First-principles data

Task: estimate the MACE-MPA-0 (machine-learned potential) result for LiGaGe-type LiZnSb (at 6 GPa).
Answer: average volume per atom 18.7 Å3/atom

Q: What does vdW-DF-cx give for ordered In0.75Ga0.25As (space group P-43m) (uniaxial strain ∥ [111]: +1.6%)?
A: The E(ε) − E(0) is 1.847 meV/atom and the uniaxial normal stress (compression negative) is 1.377 GPa.

Q: What does PET-OMat-S (machine-learned potential) give for Ga7N2P5 (space group R3m) (remark: without LO-TO splitting)?
A: The top zone-centre optical mode is 582 1/cm.

Task: estimate the PET-MAD-S 1.6 (machine-learned potential) result for ordered Sn0.2Si0.8C (space group Cm).
Answer: bulk modulus K 195 GPa

Q: What does GGA-PBE give for CaLaGaO4 (space group I4mm)?
A: The ρ_calc is 5.682 g cm⁻³, the average nearest-neighbor distance ⟨d_NN⟩ is 2.089 Å, the lattice parameter along the a axis is 3.837 Å, the cell length c is 12.41 Å and the mean Ga-site bond distance (CN = 6) is 1.996 Å.

Task: estimate the PET-OMat-S (machine-learned potential) result for FeCoPd2B2 (space group Fmm2) (remark: without LO-TO splitting).
Answer: top zone-centre optical mode 440 1/cm

Task: estimate the SevenNet-0 (machine-learned potential) result for Mg2Cu3O5 (space group Imm2) (remark: without LO-TO splitting).
Answer: top zone-centre optical mode 512 1/cm

Task: estimate the GGA-PBE result for ordered In0.5Ga0.5P0.5As0.5 (space group P3m1).
Answer: calculated E_g^dir 0.337 eV

Q: What does GGA-PBE give for Ga2S3 (space group R-3c)?
A: The average volume per atom is 18.7 Å3/atom.
In the lab, Ga2S3 (Cc) shows a volume of 21.34 Å³/atom (294 K, diffraction).

Task: estimate the MACE-MPA-0 (machine-learned potential) result for Li2TaVO6 (space group R3).
Answer: average volume per atom 10.4 Å3/atom

Task: estimate the GGA-PBE result for CoIrRu2CuAl5 (space group Pm).
Answer: average DOS within approximately ±0.2 eV of the Fermi level 0.312 states/eV per atom, spin polarization P close to the Fermi level -1.12 % and maximum local spin moment 0.232 μ_B

Q: What does GGA-PBE give for W2MoSi6 (space group C2/m)?
A: The shortest W–X distance (X in the first shell) is 2.625 Å and the maximum distance from W to its first-shell neighbors is 2.635 Å.

Q: What does SevenNet-l3i5+D3(BJ) (machine-learned potential) give for ordered Na0.5Li0.5S (space group P63/mmc) ((0001) in-plane biaxial strain of +2.25%)?
A: The average volume per atom is 18.9 Å3/atom.

Task: estimate the GGA-PBEsol result for willemite-II Si3N4 (space group I-43d) (uniaxial strain ∥ [001]: +1.6%).
Answer: calculated energy gap 3.79 eV
Measurements on unstrained Si3N4 (amorphous) find a band gap of 5.0 eV (298 K).

Q: What does GGA-PBEsol give for GaAlO3 (space group R3c)?
A: The calculated energy gap is 3.57 eV.
Experimentally, GaAlO3 (alloy, R-3c) has a band gap of 6.45 eV (film, XPS energy-loss onset).

Task: estimate the GGA-PBE result for Hf4NbN5 (space group I4/mmm) (-1.2% biaxial strain in the (100) plane).
Answer: calculated energy gap 0.00 eV

Task: estimate the LDA result for CaGa2 (space group R-3m).
Answer: average volume per atom 23.0 Å3/atom

Task: estimate the LDA result for Mg6S5Se (space group P3m1).
Answer: conduction-band effective mass 0.22 mₑ

Q: What does PET-OMat-S (machine-learned potential) give for CoPdNi2 (space group Pmm2)?
A: The Hill-averaged shear modulus G_H is 69.26 GPa, the Hill-averaged Young's modulus is 183.9 GPa, the Poisson's ratio (Voigt–Reuss–Hill average) is 0.328, the v_L (polycrystal) is 5.282 km/s, the polycrystalline transverse sound velocity is 2.672 km/s and the Debye temperature from elastic constants is 388.5 K.

Task: estimate the GW (G0W0@PBE) result for BrF3 (space group Cmc21).
Answer: calculated energy gap 5.13 eV

Task: estimate the HSE06@PBE result for gamma-Ge3N4 (space group Fd-3m) ((111) in-plane biaxial strain of +1%).
Answer: calculated E_g^dir 3.294 eV

Task: estimate the GGA-PBE result for AuCu (space group Amm2).
Answer: average volume per atom 15.9 Å3/atom
Experiment gives AuCu (P4/mmm) a volume of 14.39 Å³/atom (diffraction).

Q: What does LDA give for SnO2 (space group C2) (remark: doubtful: it includes the strain energy of another functional's geometry)?
A: The heat of formation is -1.46 eV atom⁻¹.
In the lab, SnO2 (tetragonal, P42/mnm) shows a formation enthalpy of -580.7 kJ/mol (298 K).

Task: estimate the PBE+SOC result for CaTiO3 (space group P4mm) (remark: doubtful).
Answer: hole effective mass (harmonic mean over directions) 1.508 mₑ